[the study of a defect (r²SCAN, against HSE06's band edges, with one trapped carrier's self-interaction removed)] Ba2ZnS3 [Pnma], Cu-on-Ba substitution (CuBa): defect's formation energy in mid-gap, under the growth that favours it = 1.35 eV
[r2SCAN] NiRhCu2ZnAl3 [R3m], (0001) facet (remark: on the first side of (0001), next to Cu): barrier to splitting gaseous H2 in r2SCAN = 0.43 eV, barrier to splitting adsorbed H2 in r2SCAN = 0.63 eV, transition-state energy for splitting H2 in r2SCAN = 0.43 eV
[HSE06] Cu3TaSe2S2 [Cmm2]: formation energy = -0.71 eV/atom
[PBEsol ΔSCF, scaled to measurement] strontium lutetium oxide (SrLu2O4) [Pnma], site: Sr: estimated energy of Ce³⁺'s lowest 4f-5d absorption = 2.93 eV
[r²SCAN+rVV10] Bi31MoAs16S32 [Pm]: net magnetic moment = 0.00 μB/atom
[r²SCAN+rVV10, against HSE06's band edges] Al2Te2Se [Cmc21], Zn on Al's site: Zn's acceptor level above the valence-band top = 0.46 eV, defect's deepest level, from the nearer band edge = 0.46 eV
[PBEsol] Ce2MnN3 [Immm], (110) facet: work function = 3.07 eV
[HSE06] Hf3O3N2 [Cmcm]: calculated least direct gap = 4.74 eV
[r2SCAN] ZnBeSe2 [I-42d], (102) facet: ionization energy = 6.12 eV
[r2SCAN] W4ReSi10 [Immm]: net magnetic moment = 0.00 μB/atom
[r2SCAN] Sc2Pt3Bi [P4/mmm]: net magnetic moment = 0.00 μB/atom
[r2SCAN] BaRu2Al9 [P6/mmm], elements: metals (remark: another defect is cheaper): energy of the cheapest swap of two unlike atoms = 2.84 eV
[HSE06] Ca2MoO4 [Pbam]: calculated band gap = 1.87 eV
[r2SCAN] Cu3Ta4O12 [R3c]: volume = 11.4 Å³/atom
[r²SCAN+rVV10] RhPdAuIn2 [P2/m]: shear modulus = 31 GPa, Young's modulus = 88 GPa
[DD-RSH-CAM] CsBe2Al2SbTe4 [P-421m]: calculated band gap by DD-RSH-CAM = 2.25 eV
[r²SCAN+rVV10] BaY2O2 [I4/mmm], (103) facet: surface energy = 0.72 J/m2
[RPBE] Pt8Al [I4/mmm], (301) facet (remark: on (301), O next to Al, H to Pt): barrier to splitting gaseous H2O in RPBE = 0.11 eV, barrier to splitting adsorbed H2O in RPBE = 0.49 eV, transition-state energy for splitting H2O in RPBE = 0.11 eV, energy of H2O's fragments side by side in RPBE = -0.21 eV
[r2SCAN] Mg3Hf5O13 [P-1]: volume = 11.7 Å³/atom
[r2SCAN] NaSb3O8 [P21/c], (111) facet: surface energy = 1.08 J/m2
[r2SCAN] HfTa3Ni2 [Fmm2], (100) facet, nonmagnetic calculation: surface energy = 2.71 J/m2
[r2SCAN] Ta3SiB4 [P-6m2]: bulk modulus = 275 GPa
[r²SCAN+rVV10] rock-salt stannous selenide: volume = 26.8 Å³/atom; vs experiment: volume = 27.27 Å³/atom (diffraction)
[HSE06] Sr8SiBi2Te3 [C2]: calculated band gap = 1.49 eV